intermetallic Zn5Ga (space group P-6m2)
functional: r²SCAN
volume: 15.0 Å³/atom

vanadium oxide (V2O5) (space group P4/n)
functional: HSE06
volume: 14.0 Å³/atom
observed: V2O5 (Pmmn): volume = 12.91 Å³/atom (diffraction)

PtSiP (space group P21/c)
functional: r²SCAN
volume: 16.2 Å³/atom

CsCl-type LaIn
functional: r2SCAN+rVV10
volume: 30.4 Å³/atom

calcium tantalum oxide (CaTa2O6) (space group Pbcn)
functional: r²SCAN
volume: 12.6 Å³/atom
observed: CaTa2O6 (Pnma): volume = 12.41 Å³/atom (diffraction)

lead thorium sulfide (Pb2ThS4) (space group I-42d)
functional: r²SCAN
volume: 24.1 Å³/atom

Mo2O3F (space group P21)
functional: r²SCAN
volume: 11.6 Å³/atom

zirconium niobium nitride (Zr3NbN4) (space group R-3m)
functional: r²SCAN
volume: 11.7 Å³/atom

Na2SO3 (space group P-3)
functional: r2SCAN+rVV10
volume: 12.6 Å³/atom
observed: volume = 13.10 Å³/atom (diffraction)

intermetallic AcMg2In (space group Fm-3m)
functional: GGA-PBEsol
volume: 26.6 Å³/atom

intermetallic ReIr (space group P-3m1), NSP calculation
functional: r²SCAN
volume: 14.4 Å³/atom

La6Ni3Pd3P16S (space group P-43n)
functional: r²SCAN
volume: 19.0 Å³/atom

GaGeSe (space group P3m1)
functional: r2SCAN+D4
volume: 24.1 Å³/atom

intermetallic Hf2IrAl3 (space group Ama2)
functional: r²SCAN
volume: 16.6 Å³/atom

KAgSnS3 (space group Pc)
functional: r²SCAN
volume: 27.6 Å³/atom

ZnSi3P2 (space group I-4m2)
functional: HSEsol
volume: 19.1 Å³/atom

NaDy2NbO6 (space group P21/c)
functional: r2SCAN+rVV10
volume: 12.4 Å³/atom

NaBr2Cl (space group Pnma)
functional: r2SCAN+rVV10
volume: 28.3 Å³/atom

sodium calcium tin chloride (NaCaSnCl5) (space group P1)
functional: r2SCAN+rVV10
volume: 28.4 Å³/atom

lithium silver nickel oxide (LiAg3Ni2O6) (space group C2/m)
functional: r2SCAN+U
volume: 10.9 Å³/atom

actinium aluminum oxide (AcAlO3) (space group Pm-3m)
functional: r²SCAN
volume: 11.5 Å³/atom

sodium calcium nitride (Na2Ca2N) (space group R-3m)
functional: r2SCAN+rVV10
volume: 28.5 Å³/atom

silver mercury phosphide (Ag4HgP12) (space group P21/c)
functional: r²SCAN
volume: 20.1 Å³/atom

clausthalite (PbSe)
functional: r²SCAN
volume: 29.5 Å³/atom
observed: volume = 28.67 Å³/atom (298 K, diffraction)